| Crystal | Space group | System | Method | Remark | Result | experimental value |
|---|---|---|---|---|---|---|
| YSc<sub>2</sub>InN<sub>4</sub> | Pmmm | - | r2SCAN | - | formation energy -1.5 eV per atom | - |
| Li4CuNI2 | Immm | - | HSE06 | - | lattice constant a 3.810 Å; lattice constant b 6.719 Å; lattice constant c 12.46 Å; density 3.739 g/cm³; mean distance to the nearest neighbour 2.174 Å | - |
| CsBiSTe | R3m | - | PBEsol | - | volume 34 Å³ per atom | - |
| GaTaO4 | Cmmm | +2% uniaxial strain along [010] | vdW-DF2 | - | energy relative to the unstrained cell 2.394 meV/atom; uniaxial stress, positive in tension 3.366 GPa | - |
| K<sub>4</sub>BeP<sub>2</sub> | R-3m | - | PET-OMAD-S (machine-learned potential) | - | volume 31 Å³ per atom | volume = 32.36 Å³/atom (diffraction) |
| ordered Cd<sub>0.75</sub>Zn<sub>0.25</sub>S<sub>0.25</sub>Te<sub>0.75</sub> | P3m1 | - | PBEsol | - | volume 30 Å³ per atom | - |
| LaTiAlGe2 | I-4m2 | - | SCAN | doubtful: the average over energy may be far from the value at the Fermi level itself, and can even change the other way | density of states within about 0.2 eV of the Fermi level 0.646 states/eV per atom | - |
| RbNaPtH<sub>2</sub> | R3m | - | PBEsol | - | formation energy -0.2 eV per atom | - |
| ordered EuSe<sub>0.5</sub>Te<sub>0.5</sub> | Pmmn | - | PBEsol | doubtful | volume 30 Å³ per atom | - |
| CsRb2MnO4 | I-4 | on the lattice of CsRb2ReO4 | r2SCAN | - | lowest optical phonon at the zone centre (negative if imaginary) -109.1 cm⁻¹ | - |
| ZrTi<sub>2</sub>O<sub>6</sub> | Cm | - | PBEsol | - | static dielectric constant 35 | - |
| Ga<sub>3</sub>BP<sub>3</sub>Bi | Amm2 | - | MGGAC | - | electron effective mass 0.26 electron masses | - |
| PtRh<sub>3</sub> | Cmmm | on the lattice of PtPd3 | r2SCAN | - | density of states within about 0.2 eV of the Fermi level 1.645 states/eV per atom; mean Fermi velocity 3.786 10⁵ m/s | - |
| NiCuTe | F-43m | - | HISS+SOC | - | density of states within about 0.2 eV of the Fermi level 0.364 states/eV per atom; mean Fermi velocity 8.236 10⁵ m/s | - |
| Ca<sub>2</sub>Mn<sub>4</sub>N<sub>2</sub>AsP | Amm2 | - | HSE06 | not the ground state | largest spin moment on one atom 2.926 μB | - |
| Sr3Zn | P4/mmm | - | HSE06 | doubtful: it includes the strain energy of another functional's geometry | formation energy -0.1 eV per atom | - |